Ti2IrAl5 (C222, #21) was studied in GGA-PBEsol, where its room-temperature resistivity equals 50.4 micro-ohm cm.
Within PET-OMat-S (machine-learned potential), Ca2La4CoNi3 (Cm, #8) is found to have a frequency of the lowest Γ-point optical mode (negative values denote imaginary frequencies) of 51.19 1/cm.
Within LDA, NaLi2GaI4 (I4/mmm, #139) is found to have an electron effective mass of 0.23 m_0.
BaCu2P2 (I4/mmm, #139) was studied in GGA-PBEsol, where its bulk modulus B equals 75 GPa.
Within HSE12s, FeRhCoSi (F-43m) is found to have a density of states within about 0.2 eV of the Fermi energy of 0.120 states/eV per atom, a degree of spin polarisation around EF of 100 % and a highest spin moment of any atom of 3.694 Bohr magnetons.
Rb2PdS2 (Immm) was studied in LDA, where its cell volume per atom equals 24.6 Å³ per atom.
Within HSE06+D3(BJ), InClBr2 (P1, #1) is found to have a cell volume per atom of 28.9 Å³ per atom.
SnPt2Se6 (P-3m1) (+1% biaxial strain in the (0001) plane) was studied in OFR2, where its density of states within about 0.2 eV of the Fermi energy equals 0.117 states/eV per atom.
Within r²SCAN, In3Al4P7 (R3m, #160) is found to have a formation energy from the elements of -0.56 eV per atom.
AuGaTeSe (I212121) was studied in LDA (remark: doubtful: it includes the strain energy of another functional's geometry), where its mixing enthalpy with respect to I-42d AuGaTe2 and I-42d AuGaSe2 equals 21.93 meV/atom.
SnVSe2Te2 (P3m1) was studied in r²SCAN+rVV10, where its formation energy from the elements equals -0.29 eV per atom.
Within GGA-PBEsol, TiN (R3m) (remark: doubtful) is found to have an e-ph resistivity at 300 K (I ∥ ab) of 32.11 micro-ohm cm, a phonon resistivity ρph parallel to c at T = 300 K of 55.22 micro-ohm cm, a λep of 0.174 and an electron mean free path λ (300 K) of 11.01 nm. Measurements on TiN (NaCl type, Fm-3m) find a resistivity of 22 μΩ cm. Measurements on TiN (fcc, Fm-3m) find a resistivity of 21.7 μΩ cm (293 K).
Within r²SCAN+SOC, SrYAgSe3 (Cmcm, #63) is found to have a hole effective mass (harmonic mean over directions) of 0.451 m_0.
Within PET-OMat-S (machine-learned potential), ZrRuTe (F-43m) is found to have a formation energy from the elements of -0.68 eV per atom.
ScGa3N3As (P3m1, #156) was studied in HSE, where its density of states within about 0.2 eV of the Fermi energy equals 0.049 states/eV per atom.
Within PET-MAD-S 1.6 (machine-learned potential), In5AsSb4 (I-4m2, #119) is found to have a GH of 22.21 GPa, a Young's modulus (Voigt–Reuss–Hill average) of 57.36 GPa, a C11 of 80.83 GPa, a C12 of 20.53 GPa, a C13 of 36.35 GPa and a C33 of 64.50 GPa.
Within MACE-MPA-0 (machine-learned potential), BaLaNi2Ru2Ge4 (C222, #21) is found to have a cell volume per atom of 19.7 Å³ per atom.
Within GGA-PBEsol, TiVCN (P4mm, #99) (remark: without LO-TO splitting) is found to have a highest optical phonon frequency at Γ of 693 1/cm.
Within RPA@r²SCAN, B2 MgO is found to have an energy difference ΔE vs. the rock salt (B1) structure of 809.0 meV/atom.
Within GGA-PBEsol, Cs2NaAlBrF5 (I4mm, #107) is found to have an electron effective mass of 0.47 m_0.
Within LAK, Sn4PbGeSi2 (Cm) (remark: doubtful: it includes the strain energy of another functional's geometry) is found to have a formation energy from the elements of 0.22 eV per atom.
Sc4SbTe4 (C2/m, #12) (-1% uniaxial strain along [001]) was studied in LDA, where its cell volume per atom equals 25.6 Å³ per atom.
Within MS1, KO2Cl (Cmcm, #63) is found to have a cell volume per atom of 18.8 Å³ per atom. Experiment gives it a volume of 18.07 Å³/atom (293 K, diffraction).
Within r²SCAN+rVV10, AlBN2 (Pm, #6) (+2% uniaxial strain along [100]) is found to have a unit-cell edge length a of 3.189 Å, a unit-cell parameter b of 2.782 Å, a lattice parameter c of 4.433 Å, a D_calc of 2.848 g/cm^3, a mean nearest-neighbour (NN) spacing of 1.528 Å and a minimum first-shell coordination distance d_min of N of 1.369 Å.
Bi2Sb2SSeTe4 (Cm, #8) was studied in SevenNet-0+D3(BJ) (machine-learned potential), where its GH equals 10.96 GPa, its Young's modulus (Voigt–Reuss–Hill average) equals 30.13 GPa, its max. Γ phonon freq. (computed cell) equals 207.0 1/cm, its mixing enthalpy with respect to Cm Sb4SSeTe4 and Cm Bi4SSeTe4 equals -0.824 meV/atom and its Voigt-Reuss-Hill Poisson ratio ν_VRH equals 0.375.
Within HSE, YZr2Au (P4mm) (on the lattice of YZr2Ni) is found to have a density of states within about 0.2 eV of the Fermi energy of 0.749 states/eV per atom and an avg. Fermi velocity vF of 3.020 10⁵ m/s.
MgSiPAs (Cc, #9) was studied in r²SCAN+D4, where its one-third of the trace of the high-frequency dielectric tensor equals 8.204 and its isotropically averaged refractive index n(λ → ∞) equals 2.864.
Within r²SCAN, Ag3Sb11 (Cm, #8) is found to have a cell volume per atom of 33.7 Å³ per atom.
SmSb2O4Br (P4/mmm) was studied in r²SCAN, where its cell volume per atom equals 16.7 Å³ per atom.
SnPbSeTe (C2, #5) was studied in rMS-RPBEl, where its mixing enthalpy with respect to Pmm2 Pb2SeTe and Pmm2 Sn2SeTe equals 2.391 meV/atom.
Nb11Os (Immm) was studied in GFN1-xTB (tight binding) (remark: without LO-TO splitting), where its highest optical phonon frequency at Γ equals 196 1/cm.
Within r²SCAN, Rb4Pt2S2TeSe (Cm, #8) is found to have a GH of 14.66 GPa, a Young's modulus (Voigt–Reuss–Hill average) of 38.13 GPa, a Voigt-Reuss-Hill Poisson ratio ν_VRH of 0.300, a polycrystalline longitudinal sound velocity of 3.015 km/s and an aggregate shear-wave velocity VS of 1.611 km/s.